First-principles data

We ran r2SCAN+rVV10 on a rutile TiO2/SiO2 (001) superlattice (1 and 1 cation planes in turn, stress-free, space group Cmmm, the ideal rutile cell's axes a ≤ b) (remark: not checked against measurements) and found that its lattice parameter a is 4.413 angstrom, its unit cell parameter b is 4.413 angstrom, its c is 2.787 angstrom, its V_f.u. is 27.13 Å3 and its greatest deviation of any interaxial angle from 90° is 0.6 degrees. We ran r²SCAN on a random hcp Ru0.917Ta0.083 alloy and found that its lattice parameter a is 2.725 angstrom, its lattice constant c is 4.307 Å, its average Ru-Ru bond length is 2.691 angstrom, its mean Ru-Ta bond length is 2.719 angstrom and its average Ta-Ta bond length is 2.856 angstrom. We ran LDA on AlN:La (16.7 cat%), layered hexagonal structure with the layers fixed flat (+1% biaxial strain relative to the wurtzite phase's (0001) plane, one Al40La8N48 SQS cell) (remark: not checked against measurements) and found that its lattice parameter a is 3.257 angstrom and its lattice parameter c is 4.889 angstrom. Experiment gives LaMg (Pm-3m) a = 3.98 Å (B2). We ran GGA-PBEsol on CsCl-type LaMg and found that its lattice parameter a is 3.911 angstrom. When rock-salt Al0.75Sc0.25N doped with 8.33 at.% La (cation basis) (fully relaxed, single Al32Sc12La4N48 SQS) is calculated with GGA-PBEsol (remark: not checked against measurements), the lattice parameter a is 4.321 angstrom. In the lab, BaPtSi (P213) shows a = 6.639 Å (powder X-ray diffraction). We ran r²SCAN on BaPtSi [P213] and found that its lattice parameter a is 6.677 angstrom. We ran r2SCAN+rVV10 on anatase (TiO2)_8 containing 3 substitutional Hf at Ti positions (one special quasirandom structure, stress-free, space group P2, axes of the ideal anatase cell ordered a ≤ b) (remark: not checked against measurements) and found that its lattice parameter a is 3.849 angstrom, its unit cell parameter b is 3.849 angstrom, its c is 9.953 angstrom, its V_f.u. is 36.87 Å3 and its greatest deviation of any interaxial angle from 90° is 0.1 degrees. When N-substituted o-HfO2 (Pca2₁, polar) with N on 3.12% of anion sites and compensating vacancies on 1.56% of O sites (+2% biaxially strained (111) film, modeled with a cell of Hf32O61N2) is calculated with LDA (remark: not checked against measurements), the lattice parameter a is 5.233 angstrom, the b-axis lattice parameter is 5.021 angstrom and the lattice parameter c is 5.043 angstrom. When polar orthorhombic (Pca2_1) ZrO2, Ge on 6.25% of cation sites, uncompensated O vacancies on 3.12% of O sites (fully relaxed, single Zr30Ge2O62 SQS) is calculated with r2SCAN+rVV10 (remark: not checked against measurements), the lattice parameter a is 5.287 angstrom, the b-axis lattice parameter is 5.049 angstrom and the lattice parameter c is 5.109 angstrom. We ran GGA-PBEsol on perovskite SrTiO3 with 4 Ti replaced by Sn in a supercell of 8 formula units (one SQS supercell, zero stress, Cc symmetry, a_pc ≤ b_pc ≤ c_pc) (remark: not checked against measurements; its symmetry isn't settled) and found that its lattice parameter a is 3.956 angstrom, its unit cell parameter b is 3.977 angstrom, its c is 3.977 angstrom, its V_f.u. is 62.57 Å3, its average M–X–M angle between connected octahedra is 163.3 degrees and its greatest deviation of any interaxial angle from 90° is 0.3 degrees. We ran r²SCAN on polar orthorhombic Hf0.5Zr0.5O2 (space group Pca2_1) with 3.12% of the cations replaced by Ge and 3.12% by Ti (fully relaxed, single Hf15Zr15GeTiO64 SQS) (remark: not checked against measurements) and found that its lattice parameter a is 5.283 angstrom, its b-axis lattice parameter is 5.031 angstrom and its lattice parameter c is 5.065 angstrom. We ran r2SCAN+rVV10 on rutile-phase TiO2 containing 1 La in place of Ti and 1 F in place of O per 8 formula units (lowest-energy config. found, stress = 0, SG P1, ideal rutile axes, a ≤ b) (remark: not checked against measurements; the rutile cell is partly reconstructed) and found that its lattice parameter a is 4.931 angstrom, its unit cell parameter b is 4.949 angstrom, its c is 2.983 angstrom, its V_f.u. is 35.93 Å3 and its greatest deviation of any interaxial angle from 90° is 9.2 degrees.